Simulation summary

formula, space group, system, theory, remark, atomic volume [Å3/atom], observed
CaF6Ti, Fm-3m, -, LDA, -, 16.7, CaF6Ti (R-3m): volume 16.99 Å³/atom (diffraction)
Al3As2InSb2, Amm2, -, HSE06, -, 27.3, -
Heusler Fe2GaMn, -, -, LAK, not the ground state, 13.7, -
Hf2S6Zr, Cm, under uniaxial strain of +2% in the [100] direction, r2SCAN0, -, 22.8, -
CrRh, Pmma, at 2 GPa, BLYP, -, 13.3, -
AsGa3InP3, R3m, -, r2SCAN, -, 22.2, -
Ge2STe, Cm, -0.5% equibiaxial strain in (001), PBEsol, -, 22.6, -
R-Nb2O5, C2/m, -1% uniaxial strain along [001], HISS, -, 13.6, unstrained Nb2O5 (C2/m): volume 14.64 Å³/atom (diffraction)
rutile O2Sn, -, +3.6% equibiaxial strain in (110), PBEsol, -, 12.9, unstrained O2Sn (P42/mnm): volume 11.91 Å³/atom (diffraction)
Mn4ScTi, F-43m, -, r2SCAN, doubtful, 13.5, -
Hf6Pd4TiZr, I4mm, -, PET-MAD-S 1.6 (machine-learned potential), -, 19.0, -
Mg4SSe3, R3m, -, PBEsol, -, 25.2, -
CuPdAg4, Pmmm, -, EAM (force field), -, 15.9, -
Mg3Zn2, P-3m1, -, mBEEF, -, 19.9, -
CrB-type GeY, Cmcm, -, r2SCAN+D3(BJ)+SOC, -, 22.4, -
CdO4Zn, P21/c, -, r2SCAN+rVV10, -, 10.8, -
Sr5CaAg4Zn2, C2/m, at 8 GPa, r2SCAN, -, 24.1, -
AgGa2Zr, P4/mmm, at 4.5 GPa, r2SCAN+SOC, -, 16.9, -
Cu2InSc, Immm, -, PET-OMat-S (machine-learned potential), -, 16.4, Cu2InSc (Fm-3m): volume 16.09 Å³/atom (diffraction)
Co2NiTa2V, C2/m, -, r2SCAN+rVV10, -, 12.9, -
Co2NiW, I4/mmm, -, r2SCAN, -, 11.4, -
ScTe, P4/nmm, -, PBEsol, -, 24.2, "ScTe (P63/mmc): volume 24.71 Å³/atom (293 K, diffraction)"
LaCu4, I4/mmm, -, HSE12, -, 17.5, LaCu4 (I-4m2): volume 16.92 Å³/atom (diffraction)
Ga3GeMg6Si2, C2, -1.6% equibiaxial strain in (001), r2SCAN+SOC, -, 18.9, -